{"formula": "Sr3Zr2NbO9", "sg": "P-3m1, No. 164", "xc": "GGA-PBE", "unit cell dimension a [Å]": 5.849, "c-axis lattice parameter [Å]": 7.159, "density [g/cm^3]": 5.341, "mean NN distance [Å]": 2.220, "longest center-to-vertex distance in the Sr coordination polyhedron [Å]": 2.934}
{"formula": "ordered Na0.5Li0.5Pd3", "sg": "C2/m, No. 12", "case": "biaxial ε_∥ = -2%, (001) plane", "xc": "r²SCAN", "unit cell dimension a [Å]": 8.689, "b [Å]": 3.807, "c-axis lattice parameter [Å]": 7.947, "density [g/cm^3]": 9.367, "mean NN distance [Å]": 2.705, "shortest Li–X distance (X in the first shell) [Å]": 2.690}
{"formula": "Ga3B2P3Sb2", "sg": "R3m, No. 160", "case": "P = 2 GPa", "xc": "GGA-PBE", "unit cell dimension a [Å]": 3.775, "c-axis lattice parameter [Å]": 47.40, "density [g/cm^3]": 4.831, "mean NN distance [Å]": 2.252, "shortest Sb–X distance (X in the first shell) [Å]": 2.280, "longest center-to-vertex distance in the Sb coordination polyhedron [Å]": 2.638}
{"formula": "HoFe6Ga6", "sg": "Immm, No. 71", "xc": "GGA-PBE", "unit cell dimension a [Å]": 5.023, "b [Å]": 8.497, "c-axis lattice parameter [Å]": 8.649}
{"formula": "Ga2Al2N3As", "sg": "Cm, No. 8", "case": "biaxial ε_∥ = +1%, (010) plane", "xc": "DFT-LDA", "unit cell dimension a [Å]": 12.42, "b [Å]": 3.290, "c-axis lattice parameter [Å]": 5.790, "density [g/cm^3]": 4.872, "mean NN distance [Å]": 1.998, "shortest Al–X distance (X in the first shell) [Å]": 1.933}
{"formula": "AgCuS", "sg": "Cmcm", "xc": "GGA-PBE", "unit cell dimension a [Å]": 3.974, "b [Å]": 6.838, "c-axis lattice parameter [Å]": 8.468, "density [g/cm^3]": 5.874, "mean NN distance [Å]": 2.330, "shortest Ag–X distance (X in the first shell) [Å]": 2.440, "measured": "a = 4.06, b = 6.66, c = 7.99 Å (diffraction, on the paper's own axes), density 6.26 g/cm³ (stromeyerite, calculated from X-ray cell)"}
{"formula": "Mg2Zn3CdO6", "sg": "Cm, No. 8", "case": "-3% uniaxial strain parallel to [010]", "xc": "GGA-PBEsol", "unit cell dimension a [Å]": 12.16, "b [Å]": 3.203, "c-axis lattice parameter [Å]": 7.889, "density [g/cm^3]": 5.055, "mean NN distance [Å]": 1.980, "shortest Cd–X distance (X in the first shell) [Å]": 2.152}
{"formula": "ordered GaSe0.5S0.5", "case": "two-dimensional crystal", "xc": "GGA-PBE", "unit cell dimension a [Å]": 3.720, "b [Å]": 6.435, "mean NN distance [Å]": 2.395, "thickness between the outermost atoms [Å]": 4.916, "shortest Se–X distance (X in the first shell) [Å]": 2.478, "longest center-to-vertex distance in the Se coordination polyhedron [Å]": 2.490}